Simulation summary

We ran r2SCAN meta-GGA on Zn3CdSTe3 (R3m) and found that its V/N is 27.6 Å³ per atom.

We ran SevenNet-l3i5 (machine-learned potential) on Ti2BN (Cmcm, No. 63) and found that its V/N is 10.1 Å³ per atom.

When La2CuO4 (Cmce) is calculated with r2SCAN meta-GGA, the V/N is 13.6 Å³ per atom. Experimentally, it has a volume of 13.58 Å³/atom (diffraction).

We ran SevenNet-l3i5 (machine-learned potential) on CuAlF6 (R-3) and found that its V/N is 11.5 Å³ per atom.

When ordered Ge0.5Si0.5O2 (I41md, No. 109) is calculated with DFT (PBEsol), the V/N is 8.6 Å³ per atom.

We ran r2SCAN+D3(BJ)-ATM on LiLuTe2 (P-3m1, No. 164) and found that its V/N is 27.1 Å³ per atom.

When ordered Hf0.5Ti0.5SSe (Pm, No. 6) is calculated with rev-vdW-DF2, the V/N is 21.9 Å³ per atom.

When VPd5 (Cmmm, No. 65) is calculated with SevenNet-0 (machine-learned potential), the V/N is 15.0 Å³ per atom.

When NbFeSe2 (P21/c, No. 14) is calculated with r2SCAN+D3(BJ), the V/N is 20.1 Å³ per atom.

We ran PET-OMAD-S (machine-learned potential) on Nb2Mo8CuPtAl4 (Cm, No. 8) and found that its V/N is 15.1 Å³ per atom.

We ran SOGGA on ZnInAsSe (R3m, No. 160) and found that its V/N is 25.2 Å³ per atom.

We ran r2SCAN meta-GGA on Hf4ZrRh (P4/mmm, No. 123) and found that its V/N is 20.6 Å³ per atom.

We ran PET-OMat-S (machine-learned potential) on Cs4Co2SeS3F2 (Cm, No. 8) and found that its V/N is 23.3 Å³ per atom.

When Ti5Te4 (I4/m, No. 87) is calculated with DFT (PBEsol), the V/N is 20.7 Å³ per atom. As measured, it has a volume of 21.65 Å³/atom (diffraction).

We ran r2SCAN meta-GGA on Cs2SnCl4I2 (I4/mmm) and found that its V/N is 36.6 Å³ per atom.

When Na3AuCo4O8 (Imm2, No. 44) is calculated with r2SCAN meta-GGA, the V/N is 10.1 Å³ per atom.

We ran r2SCAN meta-GGA on Mo8C3P (P422) and found that its V/N is 12.4 Å³ per atom.

When FePd4Co2Pt2 (C2/m, No. 12) is calculated with DFT (PBEsol), the V/N is 13.6 Å³ per atom.

When CuGaGe (F-43m) is calculated with r2SCAN meta-GGA, the V/N is 16.3 Å³ per atom.

We ran DFT (PBEsol) on Sr2Ag6In (P-3m1, No. 164) and found that its V/N is 22.3 Å³ per atom.

We ran r2SCAN meta-GGA on Mg2STe (I-42d) and found that its V/N is 27.6 Å³ per atom.

When wurtz-stannite Cu2ZnSiS4 is calculated with PET-OMat-S+D3(BJ) (machine-learned potential), the V/N is 17.6 Å³ per atom. Experiment gives it a volume of 18.26 Å³/atom (296 K, diffraction).

When Cs4Sn3PbBr12 (I4/m, No. 87) is calculated with DFT (PBEsol), the V/N is 38.2 Å³ per atom.

We ran SevenNet-l3i5 (machine-learned potential) on CsCl-type RhIn (Pm-3m) and found that its V/N is 17.1 Å³ per atom. Experimentally, RhIn (Pm-3m) has a volume of 16.32 Å³/atom (diffraction).